Calculated properties

monoclinic Sn2TiWS8 (C2/m), neutral S monovacancy (V_S) (next to 2 Sn and 1 Ti), supercell size: 24 atoms; r²SCAN; density of electronic states g(E) within roughly 0.4 eV on either side of the Fermi level 0.324 states/eV per atom
trigonal U2N2Te (P-3m1); HISS; highest spin moment of any atom 1.654 μ_B
Sc2InS4 (I41/amd), neutral In vacancy, 28-atom cell; GGA-PBEsol; density of electronic states g(E) within roughly 0.4 eV on either side of the Fermi level 0.183 states/eV per atom
ScTiNi4AlGa (Imm2); SevenNet-0 (machine-learned potential); isotropic shear modulus μ (Hill approximation) 37.40 GPa; E_VRH 102.9 GPa; maximum zone-centre phonon frequency ω_max of the modelled cell 328.8 cm-1; alloy formation enthalpy from the P-6m2 parent compounds ScTiNi4Al2 and ScTiNi4Ga2 -1.172 meV per atom; Poisson's ratio (Voigt–Reuss–Hill average) 0.375; longitudinal sound speed in the polycrystalline material 5.454 km/s
tetragonal Ga2PtRhCa (P4/nmm), (100) facet, 8.5 Å thick; GGA-PBEsol; density of electronic states g(E) within roughly 0.2 eV on either side of the Fermi level 0.408 states/eV per atom
tetragonal CuTiHf (P4/mmm); r²SCAN; density of electronic states g(E) within roughly 0.2 eV on either side of the Fermi level 0.503 states/eV per atom
Ni8InSn2 (Immm); OFR2; calculated energy gap 0.00 eV
K2OsO2Cl4 (I4/mmm), (101) surface, 16.3 Å film; GGA-PBEsol; EA 4.37 eV
monoclinic OsBa2HO6 (Cm), K atom occupying a Ba lattice site (K_Ba), substituted fraction x = 1/10; HSE12s (remark: not the ground state); calculated gap between the highest occupied and lowest unoccupied levels 1.329 eV; total spin moment m_s of the cell 4 μ_B; highest spin moment of any atom 0.471 μ_B
tetragonal ScSbO4 (I4_1md), neutral Sc-on-Sb antisite defect (Sc_Sb), supercell size: 24 atoms; BLYP; total spin moment m_s of the cell 1.925 μ_B; highest spin moment of any atom 0.459 μ_B
hexagonal GaInO3 (P6_3/mmc); HSE; a 3.317 angstrom; lattice constant c 12.04 angstrom; theoretical density 6.729 g/cm3; mean distance to the closest neighbouring atom 1.987 angstrom; avg. distance from In to its 6 NNs 2.184 angstrom [experimental value: a = 3.31, c = 12.039 Å (database record of J. Inorg. Nucl. Chem. 30)]
cubic CuMgP (F-43m); GGA-PBEsol; electron band mass 0.10 m_0
orthorhombic ordered AuAl0.5Ga0.5S2 (I222); PET-OMat-S+D3(BJ) (machine-learned potential); cell volume per atom 21.0 Å3/atom
tetragonal Ag4Pd5Mg (P4/mmm); HSE; density of electronic states g(E) within roughly 0.2 eV on either side of the Fermi level 0.183 states/eV per atom
rhombohedral PtNi4U (R3m); r2SCAN-L; density of electronic states g(E) within roughly 0.4 eV on either side of the Fermi level 1.270 states/eV per atom
orthorhombic Au2Nb (Cmcm); GGA-PBEsol; Debye temperature derived from elastic moduli 263.8 K
hexagonal NiCsBr3 (P6_3/mmc), (11-20) facet, 14.8 Å thick; HSE; ionization potential (IP) 6.70 eV
Ru4Al3B2 (P4/mmm), neutral Al-on-B antisite, 36-atom cell; rev-vdW-DF2; density of electronic states g(E) within roughly 0.4 eV on either side of the Fermi level 0.297 states/eV per atom
MnPd4Cu4 (I4/mmm), (110) surface, 11.1 Å film; HISS; calculated energy gap 0.00 eV
HfSe4 (P4/mcc); optB88-vdW; density of electronic states g(E) within roughly 0.4 eV on either side of the Fermi level 0.151 states/eV per atom
monoclinic Mn8TaZr3 (Cm), Cu atom occupying a Mn lattice site (Cu_Mn) (site 3 of 4), substituted fraction x = 1/24; GGA-PBEsol; a 8.546 angstrom; b-axis length 4.824 angstrom; lattice constant c 8.351 angstrom; mean dopant–neighbour distance over the 6 closest atoms 2.481 angstrom; relative change in mean atomic volume 0.102 %
Rb4I7Cl (Amm2); GGA-PBEsol; orientationally averaged effective hole mass (harmonic average) 0.919 m_0; maximum zone-centre phonon frequency ω_max of the modelled cell 238.8 cm-1
trigonal Mo2FeKO8 (P-3m1), neutral K interstitial (K_i), 36-atom cell, chemical potentials of the pure elements; HSE (remark: doubtful: it includes the strain energy of another functional's geometry); E_form -1.67 eV
rhombohedral Ga4CuIr2Sr (R-3m), (11-20) facet, 10.6 Å thick; r²SCAN; density of electronic states g(E) within roughly 0.2 eV on either side of the Fermi level 0.435 states/eV per atom